DFT results

compound, space group, system, method, share of the lattice thermal conductivity that is tunnelling between modes at 300 K by the Boltzmann equation in a learned potential [%], share of the heat-carrying phonons' scattering that is by four-phonon collisions at 300 K by the Boltzmann equation in a learned potential [%], free path beyond which half of the heat is carried at 300 K by the Boltzmann equation in a learned potential [nm], lattice thermal conductivity along a at 300 K by the Boltzmann equation in a learned potential [W/(m K)], lattice thermal conductivity along b at 300 K by the Boltzmann equation in a learned potential [W/(m K)], lattice thermal conductivity along c at 300 K by the Boltzmann equation in a learned potential [W/(m K)], measured
orthorhombic Co₂MgAs₂O₈, Cmce, temperature: 300, "Boltzmann equation in PET-OMat, on a structure that the potential relaxed and DFT didn't", 7.00, 4.0, 34.0, 6.45, 6.04, 7.35, -
orthorhombic SnHfO₄, Cmmm, temperature: 300, "Boltzmann equation in PET-MAD, on a structure that the potential relaxed and DFT didn't", 0.68, 4.1, 69.1, 24.61, 26.57, 44.31, -
monoclinic Ag₂Mg₂YBaLiSb₄, P2₁/m, temperature: 300, "Boltzmann equation in PET-MAD, on a structure that the potential relaxed and DFT didn't", 23.72, 15.6, 20.4, 0.96, 1.03, 0.60, -
rhombohedral VLiO₂, R3̄m, temperature: 300, "Boltzmann equation in PET-OMat, on a structure that the potential relaxed and DFT didn't", 8.96, 23.0, 6.7, 6.81, 6.81, 3.19, -
rhombohedral WMg₃O₆, R3, temperature: 300, "Boltzmann equation in PET-MAD, on a structure that the potential relaxed and DFT didn't", 5.84, 3.3, 30.8, 6.53, 6.53, 6.72, -
LiScSn, F-43m, "temperature: 300, grain: 50", "Boltzmann equation in PET-MAD, on a structure that the potential relaxed and DFT didn't", 0.14, 34.7, 2465.3, 36.66, 36.66, 36.66, -
tetragonal Cu₂Sr₅O₈, P4/mnc, temperature: 300, "Boltzmann equation in PET-MAD, on a structure that the potential relaxed and DFT didn't", 35.48, 18.5, 3.8, 0.83, 0.83, 1.33, -
orthorhombic SnZrO₄, Cmmm, temperature: 300, "Boltzmann equation in PET-MAD, on a structure that the potential relaxed and DFT didn't", 1.05, 3.9, 53.4, 23.19, 25.09, 39.81, -
SnP2O6, R-3, "temperature: 300, grain: 20", "Boltzmann equation in PET-MAD, on a structure that the potential relaxed and DFT didn't", 1.52, 9.2, 47.7, 12.98, 12.98, 13.55, -
trigonal VZnO₂, P3m1, temperature: 300, "Boltzmann equation in PET-OMat, on a structure that the potential relaxed and DFT didn't", 2.23, 9.5, 25.1, 7.88, 7.88, 6.16, -
rhombohedral YGe₂Si₆O, R3̄m, temperature: 300, "Boltzmann equation in PET-MAD, on a structure that the potential relaxed and DFT didn't", 2.43, 6.4, 56.6, 29.37, 29.37, 7.58, -
rhombohedral NiCO₃ (nickel carbonate), R3̄c, temperature: 300, "Boltzmann equation in PET-OMat, on a structure that the potential relaxed and DFT didn't", 2.72, 6.7, 20.9, 11.07, 11.07, 11.26, -
rhombohedral NiHg₃K₂O₆, R3̄, temperature: 300, "Boltzmann equation in PET-MAD, on a structure that the potential relaxed and DFT didn't", 8.94, 12.8, 19.1, 1.38, 1.38, 3.37, -
triclinic Re₂WSe₄, P1̄, temperature: 300, "Boltzmann equation in PET-MAD, on a structure that the potential relaxed and DFT didn't", 1.38, 5.1, 92.6, 5.85, 5.80, 5.58, -
luzonite-type Ga₃InN₄, -, temperature: 300, "Boltzmann equation in PET-MAD, on a structure that the potential relaxed and DFT didn't", 1.00, 5.0, 231.2, 93.00, 93.00, 93.00, "In0.25Ga0.75N (alloy, P63mc): thermal conductivity 2.8 W/(m K) (film, 608 nm, 295 K, time-domain thermoreflectance)"
cubic Mg₄GeSiO₈, F4̄3m, temperature: 300, "Boltzmann equation in PET-MAD, on a structure that the potential relaxed and DFT didn't", 2.74, 2.6, 70.5, 22.07, 22.07, 22.07, -
monoclinic Bi₂Ca₃O₆, P2₁/c, temperature: 300, "Boltzmann equation in PET-MAD, on a structure that the potential relaxed and DFT didn't", 34.77, 6.3, 14.4, 1.52, 1.22, 1.57, -
rhombohedral GdRbO₂, R3̄m, temperature: 300, "Boltzmann equation in PET-OMat, on a structure that the potential relaxed and DFT didn't", 3.46, 16.1, 13.0, 5.71, 5.71, 2.90, -
orthorhombic SnGeO₄, Cmmm, "temperature: 300, grain: 20", "Boltzmann equation in PET-MAD, on a structure that the potential relaxed and DFT didn't", 0.72, 3.6, 65.5, 35.58, 23.34, 37.06, -
tetragonal In₈Sc₂O₁₁, I4/m, temperature: 300, "Boltzmann equation in PET-MAD, on a structure that the potential relaxed and DFT didn't", 7.21, 16.3, 85.0, 8.54, 8.54, 3.82, -
Na2CuNpO4, Cmmm, temperature: 300, "Boltzmann equation in PET-OMat, on a structure that the potential relaxed and DFT didn't", 9.00, 17.0, 7.8, 0.85, 2.69, 3.05, -
GeSi4C5, I-4, temperature: 300, "Boltzmann equation in PET-MAD, on a structure that the potential relaxed and DFT didn't", 0.08, 1.0, 732.1, 175.27, 175.27, 164.71, -
cubic TaSbO₅, F4̄3m, temperature: 300, "Boltzmann equation in PET-MAD, on a structure that the potential relaxed and DFT didn't", 4.00, 6.0, 76.5, 8.05, 8.05, 8.05, -
CsZn2GaSiAs2S2, P3m1, temperature: 300, "Boltzmann equation in PET-MAD, on a structure that the potential relaxed and DFT didn't", 1.58, 7.7, 28.4, 7.03, 7.03, 2.57, -
AgV4O10F, Fmm2, temperature: 300, "Boltzmann equation in PET-MAD, on a structure that the potential relaxed and DFT didn't", 41.00, 21.0, 1.4, 2.04, 0.62, 1.37, -
wurtzite-derived cadmium tin nitride, -, temperature: 300, "Boltzmann equation in PET-MAD, on a structure that the potential relaxed and DFT didn't", 0.43, 7.5, 231.9, 29.37, 30.06, 33.32, -
ZnAlON, P3m1, "temperature: 300, grain: 20", "Boltzmann equation in PET-MAD, on a structure that the potential relaxed and DFT didn't", 0.26, 4.6, 152.8, 54.03, 54.03, 23.87, -
cubic InAuZr, F4̄3m, temperature: 300, "Boltzmann equation in PET-MAD, on a structure that the potential relaxed and DFT didn't", 1.22, 6.4, 69.3, 6.86, 6.86, 6.86, -
orthorhombic BiGaBa₁₁As₈, Iba2, temperature: 300, "Boltzmann equation in PET-MAD, on a structure that the potential relaxed and DFT didn't", 54.92, 10.4, 18.1, 0.40, 0.36, 0.37, -
tetragonal GaCd₂AgSe₄, I4̄2m, temperature: 300, "Boltzmann equation in PET-MAD, on a structure that the potential relaxed and DFT didn't", 6.56, 30.2, 51.2, 1.55, 1.55, 1.66, -
monoclinic AlGaO₃, C2/m, temperature: 300, "Boltzmann equation in PET-MAD, on a structure that the potential relaxed and DFT didn't", 1.27, 3.8, 56.9, 18.23, 32.92, 22.27, -
monoclinic AuCu₂Dy₄Sr₄AgTe₆Se₆, Pm, temperature: 300, "Boltzmann equation in PET-OMat, on a structure that the potential relaxed and DFT didn't", 42.00, 14.0, 3.0, 0.39, 0.70, 0.28, -